Calculated properties

DFT (PBE) predicts that AlB2-type NbB2 [P6/mmm] (+1.5% uniaxial strain along [1-100]) has a mean atomic volume of 9.3 A^3/atom. HSE06@PBE gives ordered InCl0.5I0.5 [Amm2] a theoretical band gap of 1.39 eV. SevenNet-l3i5 (machine-learned potential) predicts that TiNiSi4 (titanium nickel silicide) [Amm2] has a formation energy of -0.31 eV per atom. DFT (PBE) predicts that intermetallic PtAuSn8 [C222] has a maximum first-shell Au–neighbour separation r_max of 2.929 Å. rev-vdW-DF2 gives 2H-WSe2 [P63/mmc] an average electron effective mass of 0.48 m_e. DFT (PBEsol) predicts that CdZnGeSiO6 [R3] has an average electron effective mass of 0.25 m_e. r2SCAN meta-GGA gives anti-NiAs-type NbN a mean atomic volume of 10.9 A^3/atom. Experimentally, NbN (P63/mmc) has a volume of 10.55 Å³/atom (diffraction). DFT (PBEsol) predicts that YInO3 [R3c] has a theoretical density of 6.196 g/cm³, a mean NN distance of 2.152 Å, a unit-cell parameter a of 5.632 Å, a lattice parameter c of 14.74 Å and an avg. NN distance at the In site (6 neighbors) of 2.200 Å. DFT (PBEsol) gives Ag2ZnSnS4 [I-42m] (-1.5% biaxial strain in the (110) plane) a unit-cell parameter a of 5.477 Å, a lattice parameter c of 11.70 Å, a theoretical density of 4.999 g/cm³, a mean NN distance of 2.377 Å, a minimum first-shell distance around Zn of 2.323 Å and a maximum first-shell Zn–neighbour separation r_max of 2.343 Å. When unstrained Ag2ZnSnS4 (pirquitasite, I-4) is measured, the density is 4.822 g/cm³ (calculated from X-ray cell, X-ray diffraction). When unstrained Ag2ZnSnS4 (pirquitasite, stannite type, I-42m) is measured, a = 5.786, c = 10.829 Å. DFT (PBEsol) gives ordered Hf0.25Zr0.75N [R-3m] a mean atomic volume of 11.7 A^3/atom. RPBE gives Mg2HfSiO6 [R3] (remark: doubtful) a directionally averaged hole effective mass (harmonic mean) of 3.051 m_e. MACE-MPA-0 (machine-learned potential) gives ZrSiC2 [P6_3mc] an arithmetic mean of the Voigt and Reuss shear moduli of 34.41 GPa, an aggregate Young's modulus Y (VRH) of 95.74 GPa, an elastic tensor component C11 of 202.7 GPa, an elastic tensor component C12 of 119.8 GPa, an elastic tensor component C13 of 113.5 GPa and an elastic tensor component C33 of 221.2 GPa. DFT (PBE) predicts that BaHgO2 (barium mercury oxide) [R-3m] has a unit-cell parameter a of 4.205 Å, a lattice parameter c of 19.61 Å, a theoretical density of 6.135 g/cm³, a mean NN distance of 2.184 Å, a minimum first-shell distance around Hg of 1.998 Å and a maximum first-shell Hg–neighbour separation r_max of 1.998 Å. In the lab, it shows a = 4.099, c = 19.355 Å (powder, diffraction). PBE+D3 gives intermetallic LiAg2Sn [P4_2/mmc] a N(E) within ~0.4 eV of E_F of 0.245 states/eV per atom. PBE+D3 gives Al5NP4 [Imm2] (+0.8% uniaxial strain along [010]) an average electron effective mass of 0.43 m_e. DFT (PBEsol) predicts that MnZn4S5 (manganese zinc sulfide) [P3m1] (remark: doubtful: it includes the strain energy of another functional's geometry) has a formation energy of -0.72 eV per atom. DFT (PBEsol) gives AlAg [P4/mmm] a B_0 of 98 GPa. rigid-ion Morse (force field) gives monoclinic ZrO2 [P2_1/c] (-1.5% biaxial strain in the (001) plane) an E_strain of 8.997 meV per atom and an average in-plane stress (tensile positive) of -7.909 GPa. RPBE predicts that ZnTe (zinc telluride) (-0.8% uniaxial strain along [001]) has a mean atomic volume of 30.5 A^3/atom. As measured, unstrained ZnTe (F-43m) has a volume of 28.22 Å³/atom (diffraction). revPBE+D3(BJ) predicts that InSbSe3 [R3m] has a theoretical lowest direct band-gap energy E_dir of 0.520 eV. In experiments on InSbSe3 (Pnma), the band gap is 0.92 eV (optical measurement). DFT (PBEsol) gives ScAl5N6 (scandium aluminum nitride) [C2/m] (remark: doubtful) an average electron effective mass of 0.47 m_e. DFT (PBEsol) predicts that InGaAlP3 [Imm2] (+3% biaxial strain in the (001) plane) (remark: doubtful) has a static ε_r of 13.0. WC gives MgCl2 (magnesium chloride) [P4_2/mnm] an average electron effective mass of 0.36 m_e. DFT (PBE) gives Al3Ga3P5As [Pmm2] a directionally averaged hole effective mass (harmonic mean) of 0.272 m_e, an arithmetic mean of the Voigt and Reuss shear moduli of 47.65 GPa, an aggregate Young's modulus Y (VRH) of 118.5 GPa, an isotropic Poisson ratio (VRH) of 0.244 and an empirical Vickers hardness estimate of 7.195 GPa.